Formula & Symmetry & System & Functional & Remark & Result & observed \\
\hline
diamond-cubic Ge & - & - & DFT (LDA) & - & incompressibility 72 GPa & bulk modulus 75.8 GPa \\
tetragonal BaFe2As2 & No. 139 & (101)-oriented surface, 7.5 Å film & DFT-PBEsol & doubtful & mean nearest-neighbour (NN) spacing 2.456 Å; z_max − z_min of the slab's atomic positions 5.556 Å; shortest interatomic distance 2.224 Å & - \\
C54 TiGe2 & - & (010)-oriented surface, 4.3 Å film & DFT-PBE & - & density of states within about 0.2 eV of the Fermi energy 0.731 states/eV per atom & - \\
cuprite Cu2O & - & - & DFT-r2SCAN & - & cell length a 4.257 Å & a = 4.27 Å (cuprite, 299 K) \\
WSeTe & P-3m1 & sheet, 1 layer & DFT (LDA) & doubtful & ionization potential 5.56 eV & - \\
HSnPO3 & No. 9 & - & rev-vdW-DF2 & - & atomic volume 14.1 Å³/atom & volume 14.62 Å³/atom (295 K, diffraction) \\
rhombohedral Bi & No. 166 & (11-20)-oriented surface, 6.9 Å film & r²SCAN+rVV10 & - & electron affinity 4.35 eV & - \\
CsPbBr3 & No. 140 & - & HSE06@PBE & - & calculated E_g 2.51 eV & - \\
ordered Al0.6Ga0.4P0.6As0.4 & No. 8 & - & PET-OMat-S (machine-learned potential) & - & ΔH_f -0.49 eV per atom & - \\
Na5LiF6 & No. 164 & neutral F vacancy defect (site 2 of 3), 36-atom cell & DFT-PBE & - & mean radial displacement of the defect's first coordination shell (positive outward) 0.064 Å; maximum atomic displacement in the host lattice 0.066 Å & - \\
ZnGeN2 & R3m & (11-20) surface, 4.8 Å film & DFT-HSE06 & - & electron affinity 4.90 eV & - \\
MgTaN2 & No. 123 & (110)-oriented surface, 10.9 Å film & DFT-r2SCAN & - & density of states within about 0.2 eV of the Fermi energy 0.165 states/eV per atom & - \\
SnHgS2 & No. 160 & 2D slab, 1 layer & HSEsol & doubtful & ionization potential 6.36 eV & - \\
In5GaSe6 & Cm & sheet, 2 layers & PBE+D3(BJ) & doubtful & ionization potential 5.67 eV & - \\
MoCrSi2 & No. 4 & (001)-oriented surface, 4.7 Å film & r²SCAN+rVV10 & - & electron work function 4.13 eV & - \\
Si2CGe & Pmn21 & - & optB88-vdW & - & calculated E_g 0.00 eV & - \\